PtRh3Y3LaSbTe3 (Amm2) by DFT-r2SCAN -> net magnetization 0.0 μB/atom
InLu3O6(21-31) slab (R-3) by DFT-r2SCAN -> surface energy 1.4 J m-2
ordered ScTe0.5Se0.5(02-21) slab (R3m) by DFT-r2SCAN -> surface energy 0.8 J m-2
HfYb2O4(0 1 0) slab (Pbam) by DFT-r2SCAN -> electron work function 2.7 eV
CdS2 (P63/mmc) by r2SCAN+D4 -> volume 25 Å^3/atom
MoCr3O6 (R3) by DFT-r2SCAN -> largest atomic magnetic moment 2.44 Bohr magnetons, J_s 0.00 T, energy gain of the FM state over the most stable alternative spin configuration -155 meV per magnetic atom
CoTmCsS3 (Cmcm) by r2SCAN+rVV10 -> κ-weighted median phonon MFP (r2SCAN, BTE, 300 K) 18.5 nm, Γ_4ph/Γ_total of heat-carrying phonons at 300 K (r2SCAN, BTE) 13.3 %
ZnCo3Te4 (P-43m) by DFT-r2SCAN -> ΔE_f -0.1 eV atom⁻¹
chalcopyrite AlCuS2, carriers: electrons by PBEsol, with HSE06's band energies -> mobility of electrons along the most favourable axis, calculated with full matrix elements 400 cm² V⁻¹ s⁻¹, electron mobility perpendicular to the c axis in a tetragonal, trigonal or hexagonal crystal 400 cm² V⁻¹ s⁻¹, electron mobility along the c axis of a tetragonal, trigonal or hexagonal crystal 270 cm² V⁻¹ s⁻¹, n-type weighted mobility μ_n(m_d*/m_0)^(3/2) 130 cm² V⁻¹ s⁻¹, electron momentum scattering time 73 fs, magnitude of the Seebeck coefficient at an electron concentration of 10¹⁸ cm⁻³ in that model 360 uV/K
IrZrCa2Sr3 (P4/nmm) by DFT-PBEsol -> ΔE_f -0.2 eV atom⁻¹
CoV2O6 (Pbcn) by r2SCAN+U -> volume 10 Å^3/atom [measured: CoV2O6 (C2): volume 11.12 Å³/atom (diffraction)]
ScAsS (P3m1), spin-orbit: if heavy by anisotropic Eliashberg theory in r2SCAN -> superconducting transition temperature from anisotropic Eliashberg theory in r2SCAN, including any correction for spin-orbit coupling 0.0 K
SnRuMn(1 0 1) slab (Pnma) by DFT-r2SCAN -> surface energy 1.3 J m-2
rock-salt CdO by DFT-HSE06 -> net magnetization 0.0 μB/atom
Ca2TeBrCl (R3m) by r2SCAN with the gap of HSE06, with independent particles -> extinction coefficient κ of the film at a wavelength of 193 nm 1.00, optical constant n of the film at a wavelength of 193 nm 2.41
NiTeSe (Pnma) by DFT-PBEsol -> crystal density 7.61 g/cm^3, E_compound − E_competing phases -6 meV per atom, N(E_F) 0.55 per eV per atom [measured: NiTeSe (kitkaite, P-3m1): density 7.22 g/cm³ (natural mineral)]
Ta2PbO6 (C2/c) by r2SCAN with the gap of HSE06, with independent particles -> maximum refractive index over all polarization directions at a wavelength of 532 nm 2.41
MoO2F (P4/mmm) by r2SCAN+U -> largest atomic magnetic moment 0.68 Bohr magnetons, J_s 0.00 T, absolute value of the spin polarization at E_F 0.00 %, energy gain of the FM state over the most stable alternative spin configuration -22 meV per magnetic atom
rutile HfO2 (P42/mnm) by PBE0 (remark: without LO-TO splitting) -> highest optical phonon frequency at Γ 805 1/cm [measured: HfO2 (P21/c): highest zone-centre phonon 773 cm⁻¹ (Raman scattering)]
BiNb7(1 0 0) slab (Im-3m) by DFT-r2SCAN -> surface energy 2.0 J m-2
GeO2 (I4/m) by r2SCAN+U -> net magnetization 0.0 μB/atom
ordered Ge0.8Si0.2Te (R3m) by r2SCAN+rVV10 -> volume 27 Å^3/atom
MnYTe4 (P4/nmm) by r2SCAN+rVV10, for the best-conducting or the mean polarisation -> lowest plasmon energy for the most conductive or the average polarisation 2.08 eV
ordered Ge0.625Si0.375 (P63mc) by DFT-HSE06 -> theoretical band-gap energy 0.7 eV
Ga2BeGeP4 (I-42m) by DFT-HSE06 -> theoretical E_g (direct) 2.03 eV
Mo2W2TlK2O12 (P-4m2) by DFT-r2SCAN -> volume 13 Å^3/atom
Au4Cs (Fmmm) by DFT-r2SCAN -> photon-energy span of the hyperbolic band 1.27 eV, C*_ab 6, CIE 1976 lightness (L*) 73, CIELAB a* 4, b* 4, minimum plasma energy over polarizations 1.42 eV
PdRhYSb (P4/nmm) by DFT-r2SCAN -> crystal density 9.24 g/cm^3, E_compound − E_competing phases 158 meV per atom, crystal binding energy relative to isolated atoms 4.85 eV atom⁻¹, N(E_F) 0.50 per eV per atom
La2SnTe (P4/mmm), (110) surface by DFT-r2SCAN -> electron work function 3.5 eV
WAl3 (P63/mmc) by DFT-r2SCAN -> net magnetization 0.0 μB/atom
AlKO2 (Pna21) by r2SCAN+rVV10 -> ΔE_f -2.8 eV atom⁻¹ [measured: AlKO2 (Pbca): formation enthalpy -1141 kJ/mol, or -2.956 eV/atom (298 K)]
Ni10Si3O16 (R-3m) by DFT-r2SCAN -> ΔE_f -1.7 eV atom⁻¹